DFT results

Sr2FeAuO6 [R-3] by DFT-r2SCAN (remark: not the ground state; doubtful) -> lowest q = 0 optical phonon frequency ν_opt (minus sign if imaginary) 57.93 1/cm
B5N2P2Sb [R3m] by DFT-r2SCAN -> volumetric mass density 4.174 g/cc, avg. NN distance rNN 1.777 angstrom, a-axis length 3.084 angstrom, c 38.51 angstrom, average B-site bond length (first coordination sphere) 1.831 angstrom
BaSrMg [F-43m], at the lattice parameters of BaSrIn by DFT-r2SCAN -> avg. NN distance rNN 3.588 angstrom, average Mg-site bond length (8 nearest neighbors) 3.588 angstrom
GeAs2Te4 [R-3m] by r2SCAN+rVV10 -> a-axis length 4.085 angstrom, c 40.28 angstrom, volumetric mass density 6.271 g/cc, avg. NN distance rNN 2.872 angstrom, distance from tellurium to the closest atom in its first coordination shell 2.828 angstrom, d_max from Te to its first coordination shell 2.999 angstrom; vs experiment: a = 4.083, c = 40.38 Å (trigonal), density = 6.26 g/cm³ (trigonal, X-ray density)
ZrTaSi [I4/mmm] by DFT-PBEsol (remark: doubtful: it relaxed to a cell whose proportions differ from the given one's by over 8%) -> electronic DOS in a window of about ±0.4 eV centered on the Fermi energy 0.507 states/eV per atom
ordered Sc0.125Al0.875N [P3m1] by DFT (LDA) -> calculated minimum direct band gap 2.973 eV
ZnSe, +1% biaxial strain parallel to (110) by TM -> E_strain 1.365 meV per atom, half-trace of the in-plane stress tensor (compression negative) 1.267 GPa
α-PbO2-type GeO2 by DFT-r2SCAN -> lowest q = 0 optical phonon frequency ν_opt (minus sign if imaginary) 199.3 1/cm, directionally averaged lattice thermal conductivity κL at 300 K 28.61 W/m·K, Tr(κL)/3 at 300 K with zero isotopic mass variance 29.68 W/m·K; vs experiment: GeO2 (P42/mnm): thermal conductivity = 52.9 W/(m K) (film, 1100 nm, along c, 300 K, time-domain thermoreflectance)
CrB-type YGe [Cmcm], -1.2% uniaxial strain along [100] by DFT-PBEsol (remark: without LO-TO splitting) -> top zone-centre optical mode 213 1/cm
LaSc2NC2 [P-3m1] by DFT-r2SCAN (remark: without LO-TO splitting) -> top zone-centre optical mode 505 1/cm
CaAlF6 [Fm-3m] by vdW-DF-cx -> electronic DOS in a window of about ±0.2 eV centered on the Fermi energy 1.418 states/eV per atom, GH 19.78 GPa, VRH-averaged elastic modulus E 53.02 GPa, elastic tensor component C11 138.2 GPa, elastic tensor component C12 13.87 GPa, elastic tensor component C44 6.82 GPa
SrCoO6Br [P312], +1% axial strain along [0001] at fixed cross-section by DFT-PBEsol -> E_strain 0.551 meV per atom, uniaxial tensile stress (negative in compression) 1.412 GPa
K2NaInBr4 [P2/m] by rev-vdW-DF2 (remark: doubtful) -> hole eff. mass (directional harmonic avg.) 1.200 mₑ
Ti3VC2Sn2 [P3m1] by PET-OMAD-S (machine-learned potential) -> K0 138 GPa
Ac2Lu2Te5S [Cm], -1.6% biaxial strain parallel to (010) by optB86b-vdW (remark: doubtful: the gap is so narrow that the bands may be crossed or inverted) -> calculated bandgap 0.09 eV
NbRe3 [P42/mmc] by DFT-HSE06 -> calculated bandgap 0.00 eV
K2RbSc3Te6 [Cm] by PET-MAD-S 1.6+D3(BJ) (machine-learned potential) -> V/N 32.5 Å³/atom
CuInSiO4 [Imma] by DFT-HSE06 -> calculated minimum direct band gap 1.586 eV
Cs2TeS2 [Cmc21] by DFT (LDA) (remark: doubtful) -> hole eff. mass (directional harmonic avg.) 1.743 mₑ
SrCaSi [P42/mmc] by DFT-r2SCAN -> formation energy from the elements -0.47 eV atom⁻¹
FrCsAgInCl6 [F-43m] by WC -> electron effective mass m* 0.26 mₑ
Hf6NiPt [Pm-3] by DFT-HSE06 -> ν_VRH 0.437
Pb2SnZnTe4 [Pm] by HISS -> calculated bandgap 1.40 eV
CrS [P63/mmc] by DFT-HSE06 (remark: not the ground state; doubtful; without LO-TO splitting) -> top zone-centre optical mode 282 1/cm
AcAgOSe [P4/nmm] by DFT-PBEsol -> V/N 20.4 Å³/atom
TaNb3Au2 [Amm2] by vdW-DF-cx -> formation energy from the elements -0.13 eV atom⁻¹
Sr2FeO2F2 [I4/mmm] by DFT-HSE06 -> K0 95 GPa
In2BN2P [Imm2] by DFT-HSE06 -> calculated bandgap 0.80 eV
Mg4SSe2Te [P-4m2] by PET-OMat-S (machine-learned potential) -> GH 15.70 GPa, VRH-averaged elastic modulus E 42.04 GPa, elastic tensor component C11 69.80 GPa, elastic tensor component C12 25.62 GPa, elastic tensor component C13 36.62 GPa, elastic tensor component C33 54.23 GPa
Ba2GaO3Br [P4/nmm], at the lattice parameters of Ba2InO3Br by DFT-r2SCAN -> avg. NN distance rNN 2.382 angstrom, average Ga-site bond length (5 nearest neighbors) 2.093 angstrom
Mg3CdRh4Ge2 [Cm] by DFT-r2SCAN (remark: doubtful: the cell and its end members may not have kept one structure) -> ΔE_mix vs. Immm Mg2Rh2Ge and Immm Cd2Rh2Ge 0.456 meV per atom
IrNi2Cu [P4/mmm] by DFT-HSE06 -> electronic DOS in a window of about ±0.4 eV centered on the Fermi energy 0.745 states/eV per atom